Within PBE0, BiK2Rb (Fm-3m, No. 225) (remark: doubtful: it includes the strain energy of another functional's geometry) is found to have an energy of mixing ΔE_mix (reference states: Rb3Bi and K3Bi, both in space group Fm-3m) of -20.37 meV atom⁻¹.
Within DFT-LDA, a freestanding sheet of BiSbSnTe4 (R3m, No. 160) (number of layers: 2) is found to have a calculated bandgap energy of 0.45 eV.
C3Ge2Si5 (R3m, No. 160) was studied in DFT (PBE), where its density of states N(E) averaged over approximately E_F ± 0.4 eV equals 0.183 states/eV per atom.
The (010) surface of AlGaO3 (Cc, No. 9) (8.4 Å thick) was studied in HSE06@PBE, where its electron affinity (EA) equals 3.55 eV.
Within DFT (r2SCAN), a neutral Si vacancy defect (Vac_Si) (site 3 of 3) in ordered Ge0.125Si0.875 (I-42m, No. 121) (supercell size: 32 atoms, chemical potential limit: Ge-rich) is found to have a formation energy of 3.81 eV.
Ge2HfO8Zr (I-4, No. 82) was studied in DFT-LDA, where its calculated widest band gap in the vicinity of the Fermi level equals 3.890 eV and its calculated gap between the highest occupied and lowest unoccupied levels equals 3.890 eV.
Within SevenNet-0 (machine-learned potential), AlGa4N4P (Imm2, No. 44) is found to have a compression modulus of 115 GPa.
Within WC, Mg-site Y (Y_Mg) in MgO3Zn2 (P3m1, No. 156) (+0.75% (0001) biaxial strain ({111} of the parent cubic lattice), 1 out of 4 replaced) is found to have a calculated widest band gap in the vicinity of the Fermi level of 1.124 eV and a calculated gap between the highest occupied and lowest unoccupied levels of 0.000 eV. Measurements on MgO3Zn2 (alloy, P63mc) find a band gap of 3.99 eV (film, optical transmission).
Within DFT (PBEsol), a neutral O vacancy defect (Vac_O) in HfO4Si (F-43m, No. 216) (periodic cell with 24 atoms) is found to have a maximum atomic displacement in the host lattice of 0.307 angstrom.
Within PET-OMAD-S (machine-learned potential), the (010) surface of Al3SiSnY2 (Cm, No. 8) (6.2 Å thick) is found to have a specific surface energy of 1.11 J/m².
Within DFT (PBE), the (100) surface of Ge2HfPt (Pmn21, No. 31) (5.7 Å thick) (remark: doubtful) is found to have a density of states N(E) averaged over approximately E_F ± 0.2 eV of 0.302 states/eV per atom.
Within r2SCAN+rVV10, Pb-site Ga (Ga_Pb) in Bi2Pb2Te5 (P-3m1, No. 164) (dopant: Ga, 25%) is found to have a lattice parameter along the a axis of 4.384 angstrom, a unit-cell parameter c of 18.43 angstrom, a ⟨d_NN⟩ (dopant site, 3-fold coordination) of 2.788 angstrom and a change in average atomic volume of -3.202 %.